Simulation summary

r²SCAN run on PbMoO4 (No. 198) finished: volume = 16.6 Å3/atom; vs experimental value: PbMoO4 (I41/a): volume 14.88 Å³/atom (diffraction)
r2SCAN+rVV10 run on Zn2As2S (No. 17) finished: crystallographic density D_x = 4.67 g cm⁻³, ΔE vs. competing phases = 99 meV atom⁻¹, E_coh per atom = 2.92 eV per atom